crystal	space group	method	remark	result	experimental value
K2BaTe3	Cmcm	a learned potential, on a structure that the potential relaxed and DFT didn't	-	mean atomic volume of the structure optimised with a machine-learned potential and not with DFT 40.39 Å³ per atom; energy of formation ΔEf from a machine-learned interatomic potential at the geometry optimized with that potential rather than DFT -1.273 eV atom⁻¹; MLIP energy above competing phases (MLIP-relaxed structure, no DFT relaxation) 78 meV/atom	-
SnCaP2Se6	P1, #1	DFT (r2SCAN)	-	formation energy -0.67 eV atom⁻¹	-
Cr2ZnHgO8	P-1, #2	r2SCAN+rVV10	-	net magnetization 0.00 Bohr magnetons per atom	-
Ru2ThB2	Fddd, #70	r2SCAN with the coupling to phonons	-	electronic specific heat coefficient γ calculated with r2SCAN 4.61 mJ/(mol K²)	-
TiHgO3	C2/m, #12	DFT (r2SCAN)	-	net magnetization 0.00 Bohr magnetons per atom	-
TiLi4B4	P-3m1, #164	DFT (r2SCAN)	-	net magnetization 0.00 Bohr magnetons per atom	-
AlZr2O	P63/mmc, #194	DFT (r2SCAN)	-	average volume per atom 16.0 Å³ per atom	-
AgLi5As2	R-3m, #166	hybrid DFT (HSE06)	-	average volume per atom 17.1 Å³ per atom	-
LiAlSb	P-3m1	r2SCAN+rVV10	-	CBM effective mass 0.35 m_0	-
PaNd3N4	Pm-3m, #221	r2SCAN+rVV10	-	formation energy -1.68 eV atom⁻¹	-
Pb2KSbTe4	C2/m, #12	r2SCAN, of the electrons alone	-	double refraction 0.920; refr. index 4.261	-
PdV2	Fmmm, #69	DFT (r2SCAN)	-	spectral width of the hyperbolic region 0.00 eV; chroma 1; L* colour parameter 82; a* 1; b* color value (+ yellow, − blue) 1; lowest of the three principal plasma energies 4.60 eV	-
OsSrO3	Pm-3m, #221	DFT (r2SCAN)	-	net magnetization 0.00 Bohr magnetons per atom	-
Pt5Ti3	Ibam, #72	r2SCAN, for the best-conducting or the mean polarisation	above a zero of ε1 at 0.82 eV that is too damped to count	lowest plasmon energy ħω_p (highest-conductivity or averaged polarization) 12.45 eV	-
MoWAs2Se2	Amm2, #38	DFT (r2SCAN)	-	high-frequency dielectric constant 18.99; frequency of the lowest-lying optical mode 66 cm^-1; highest Γ-point phonon frequency including LO–TO splitting 329 cm^-1; maximum principal refractive index n_max 4.58; average Born effective charge of W -2.63 e	-
Pb2TlTe2Br	I4/mmm, #139	r2SCAN+rVV10	-	energy relative to competing phases 30 meV/atom	-
SrCsI3	R-3c, #167	r2SCAN+rVV10	-	average volume per atom 49.6 Å³ per atom	-
Ta3AlC2	P63/mmc	DFT (r2SCAN)	-	net magnetization 0.00 Bohr magnetons per atom	-
PbNaSb	P63mc, #186	r2SCAN+rVV10	-	mass density 6.17 g cm⁻³; energy relative to competing phases -3 meV/atom; cohesive energy (E_coh) 2.64 eV atom⁻¹	-
GaMgTh	P-62m, #189	DFT (r2SCAN)	the magnetic order is undecided	largest atom-resolved magnetic moment 0.12 Bohr magnetons; volume magnetization μ0M 0.06 T; absolute value of the spin polarization at EF 0.0 %; energetic preference for ferromagnetism over the lowest-lying alternative ordering 2 meV per magnetic atom	-
TlIBrF	P21/m	rev-vdW-DF2	-	theoretical VBM–CBM gap 1.79 eV	-
RuMo2B2	Immm, #71	DFT (r2SCAN)	-	net magnetization 0.00 Bohr magnetons per atom	-
PdRb2C2	Pbcn, #60	hybrid DFT (HSE06)	-	theoretical minimum vertical gap between the valence and conduction bands 2.64 eV	PdRb2C2 (P-3m1): smallest direct gap 2.77 eV (powder, diffuse reflectance)
SnCuHf	P63mc, #186	DFT (r2SCAN)	-	average volume per atom 18.4 Å³ per atom	-